{"compound": "orthorhombic HoCoO₃ (holmium cobaltite)", "space_group": "Pnma, orthorhombic", "method": "r²SCAN", "V/N [Å^3/atom]": 10, "measured": "volume = 10.27 Å³/atom (diffraction)"}
{"compound": "Ca2(O2)Cl2", "space_group": "C2/m", "method": "r²SCAN", "V/N [Å^3/atom]": 20}
{"compound": "orthorhombic ZrHf₂N₄", "space_group": "Cmcm, orthorhombic", "method": "HSE06", "V/N [Å^3/atom]": 12}
{"compound": "SrPtIn", "space_group": "Pnma", "method": "r²SCAN", "V/N [Å^3/atom]": 24}